Lattice constant a: theory against experiment

### KCu4S3 (P4/mmm)
| source | value | notes |
|---|---|---|
| r²SCAN | 3.852 Å | calculated |
| GGA-PBEsol | 3.814 Å | calculated |
| expt. | 3.899 Å | - |
| expt. | 3.908 Å | KCu4S3 type, single crystal, X-ray diffraction |

### Cs2GeF6 (Fm-3m)
| source | value | notes |
|---|---|---|
| r²SCAN | 8.958 Å | calculated |
| GGA-PBEsol | 8.926 Å | calculated |
| GGA-PBE | 9.179 Å | calculated |
| expt. | 9.021 Å | 299 K, powder X-ray diffractometer |
| expt. | 9.01 Å | K2PtCl6 type (J1_1) |

### GdRu2Si2 (I4/mmm)
| source | value | notes |
|---|---|---|
| GGA-PBE | 4.188 Å | calculated |
| GGA-PBEsol | 4.145 Å | calculated |
| expt. | 4.165 Å | tetragonal ThCr2Si2-type, 300 K, neutron powder diffraction |

### Li2ZnGe (F-43m)
| source | value | notes |
|---|---|---|
| GGA-PBE | 6.168 Å | calculated |
| GGA-PBEsol | 6.074 Å | calculated |
| LDA | 5.976 Å | calculated |
| expt. | 6.14 Å | - |

### K2Li4UO6 (P-3m1)
| source | value | notes |
|---|---|---|
| HSE | 6.038 Å | calculated |
| expt. | 6.193 Å | diffraction |

### ThOTe (P4/nmm)
| source | value | notes |
|---|---|---|
| GGA-PBE | 4.136 Å | calculated |
| r2SCAN+D4 | 4.126 Å | calculated |
| LDA | 4.079 Å | calculated |
| expt. | 4.118 Å | PbFCl type |

### Cu2Bi2Al2S3Cl8 (P63/m)
| source | value | notes |
|---|---|---|
| PBE+D3(BJ) | 6.543 Å | calculated |
| expt. | 6.587 Å | single crystal, single-crystal X-ray diffraction |

### RbCd4As3 (R-3m)
| source | value | notes |
|---|---|---|
| GGA-PBE | 4.561 Å | calculated |
| GGA-PBEsol | 4.469 Å | calculated |
| expt. | 4.475 Å | 200 K, diffraction |

### Ba3Cr2O8 (R-3m)
| source | value | notes |
|---|---|---|
| r²SCAN | 5.743 Å | calculated |
| GGA-PBE | 5.804 Å | calculated |
| PBE0 | 5.759 Å | calculated |
| expt. | 5.741 Å | 298 K, powder X-ray diffraction |
| expt. | 5.73 Å | hexagonal (rhombohedral) high-temperature phase, 200 K, hexagonal setting, neutron powder diffraction |

### ErAg2In (Fm-3m)
| source | value | notes |
|---|---|---|
| GGA-PBEsol | 6.893 Å | calculated |
| expt. | 6.882 Å | diffraction |

### Pr2InGe2 (P4/mbm)
| source | value | notes |
|---|---|---|
| GGA-PBEsol | 7.32 Å | calculated |
| expt. | 7.532 Å | X-ray diffraction |

### UPdSn (P63/mmc)
| source | value | notes |
|---|---|---|
| GGA-PBEsol | 4.914 Å | calculated |
| expt. | 4.608 Å | CaIn2 type, X-ray diffraction |

### rosiaite (PbSb2O6)
| source | value | notes |
|---|---|---|
| GGA-PBE | 5.382 Å | calculated |
| r²SCAN | 5.318 Å | calculated |
| HSE | 5.31 Å | calculated |
| expt. | 5.295 Å | single crystal, single-crystal X-ray diffraction |

### KFe4Sb12 skutterudite
| source | value | notes |
|---|---|---|
| GGA-PBE | 9.231 Å | calculated |
| expt. | 9.199 Å | filled skutterudite |

### rock-salt CaO (Fm-3m)
| source | value | notes |
|---|---|---|
| LDA | 4.71 Å | calculated |
| HSE | 4.798 Å | calculated |
| PBE0 | 4.798 Å | calculated |
| expt. | 4.811 Å | - |
| expt. | 4.8 Å | cF8 |

### Ca2ZnN2 (I4/mmm)
| source | value | notes |
|---|---|---|
| r²SCAN | 3.578 Å | calculated |
| GGA-PBE | 3.595 Å | calculated |
| GGA-PBEsol | 3.55 Å | calculated |
| expt. | 3.583 Å | powder X-ray diffraction |